Calculated properties

Compound & Symmetry & Case & measured & Method & Remark & Result \\
\hline
In2O2Te & I4/mmm & - & - & MACE-MPA-0 (machine-learned potential) & - & second-order elastic constant C11 128.8 GPa; second-order elastic constant C12 83.95 GPa; second-order elastic constant C13 34.18 GPa; second-order elastic constant C33 77.95 GPa; second-order elastic constant C44 -1.06 GPa \\
CdTiO3 & #161 & lattice parameters set to CdZrO3 values & - & r2SCAN & - & second-order elastic constant C11 150.6 GPa; second-order elastic constant C12 66.24 GPa; second-order elastic constant C13 0.82 GPa; second-order elastic constant C33 82.70 GPa; second-order elastic constant C44 8.79 GPa \\
BScN2 & #115 & - & - & PET-OMAD-S (machine-learned potential) & doubtful: the cell is unstable against strain in DFT & second-order elastic constant C11 327.3 GPa; second-order elastic constant C12 87.50 GPa; second-order elastic constant C13 141.7 GPa; second-order elastic constant C33 408.4 GPa; second-order elastic constant C44 -250.9 GPa \\
Cu2O & #224 & - & C11 116.5 GPa (pulse-echo), C12 105 GPa (cuprite, simple cubic, quoted earlier experiment), C44 12.1 GPa (pulse-echo) & PET-OMAD-S+D3(BJ) (machine-learned potential) & - & second-order elastic constant C11 136.9 GPa; second-order elastic constant C12 141.7 GPa; second-order elastic constant C44 7.48 GPa \\
Ni & Im-3m & - & - & PBE & doubtful: the cell is unstable against strain in DFT & second-order elastic constant C11 137.9 GPa; second-order elastic constant C12 218.3 GPa; second-order elastic constant C44 153.9 GPa \\
K2LuAuI6 & Fm-3m & - & - & PET-OMat-S (machine-learned potential) & - & second-order elastic constant C11 7.99 GPa; second-order elastic constant C12 21.17 GPa; second-order elastic constant C44 7.07 GPa \\
TaNiIn2 & I4/mmm & - & - & SevenNet-l3i5 (machine-learned potential) & - & second-order elastic constant C11 122.0 GPa; second-order elastic constant C12 157.0 GPa; second-order elastic constant C13 100.8 GPa; second-order elastic constant C33 182.6 GPa; second-order elastic constant C44 30.21 GPa \\
Mg3V2As3 & R32 & - & - & PET-OMat-S (machine-learned potential) & - & second-order elastic constant C11 79.13 GPa; second-order elastic constant C12 66.12 GPa; second-order elastic constant C13 32.62 GPa; second-order elastic constant C33 102.7 GPa; second-order elastic constant C44 32.99 GPa \\
InCu & #123 & - & - & PET-OMAD-S (machine-learned potential) & - & second-order elastic constant C11 97.23 GPa; second-order elastic constant C12 81.60 GPa; second-order elastic constant C13 71.43 GPa; second-order elastic constant C33 105.6 GPa; second-order elastic constant C44 -5.28 GPa \\
schafarzikite-type CoSb2O4 & - & - & - & PET-OMat-S (machine-learned potential) & - & second-order elastic constant C11 85.35 GPa; second-order elastic constant C12 94.17 GPa; second-order elastic constant C13 27.91 GPa; second-order elastic constant C33 110.2 GPa; second-order elastic constant C44 20.78 GPa \\
InBN2 & #156 & - & - & PBEsol & doubtful: the cell is unstable against strain in DFT & second-order elastic constant C11 30.77 GPa; second-order elastic constant C12 330.4 GPa; second-order elastic constant C13 110.0 GPa; second-order elastic constant C33 563.4 GPa; second-order elastic constant C44 48.99 GPa \\
Rb2PbClF6 & Fm-3m & - & - & PET-MAD-S 1.6 (machine-learned potential) & - & second-order elastic constant C11 4.63 GPa; second-order elastic constant C12 29.06 GPa; second-order elastic constant C44 -3.21 GPa \\
AlSb & I-4m2 & - & - & LDA & doubtful: the cell is unstable against strain in DFT & second-order elastic constant C11 65.93 GPa; second-order elastic constant C12 95.60 GPa; second-order elastic constant C13 49.52 GPa; second-order elastic constant C33 85.36 GPa; second-order elastic constant C44 25.13 GPa \\
Rh3Cu3In2 & R-3m & - & - & SevenNet-l3i5 (machine-learned potential) & - & second-order elastic constant C11 191.3 GPa; second-order elastic constant C12 130.7 GPa; second-order elastic constant C13 91.86 GPa; second-order elastic constant C33 193.3 GPa; second-order elastic constant C44 2.79 GPa \\
LaScSe3 & #156 & - & - & SevenNet-l3i5 (machine-learned potential) & doubtful: it relaxed to a cell whose proportions differ from the given one's by over 8% & second-order elastic constant C11 46.63 GPa; second-order elastic constant C12 57.84 GPa; second-order elastic constant C13 33.09 GPa; second-order elastic constant C33 36.35 GPa; second-order elastic constant C44 12.61 GPa \\
In & Im-3m & - & - & CHGNet 0.3.0 (machine-learned potential) & - & second-order elastic constant C11 32.13 GPa; second-order elastic constant C12 38.44 GPa; second-order elastic constant C44 2.22 GPa \\